Computed values

Task: estimate the DFT (PBE) result for B3AsO6 (space group C2, monoclinic).
Answer: average volume per atom 36.9 Å^3/atom

Q: What does r2SCAN+rVV10 give for thallium(I) orthovanadate (Tl3VO4) (space group I-42m, tetragonal)?
A: The average volume per atom is 20.5 Å^3/atom.

Task: estimate the r2SCAN+rVV10 result for vanadium(III) oxide bromide (VOBr) (space group Pmmn, orthorhombic).
Answer: average volume per atom 17.9 Å^3/atom
In experiments on it, the volume is 17.92 Å³/atom (diffraction).

Task: estimate the r2SCAN meta-GGA result for Mn6Fe3Si3O16 (space group C2, monoclinic).
Answer: average volume per atom 10.4 Å^3/atom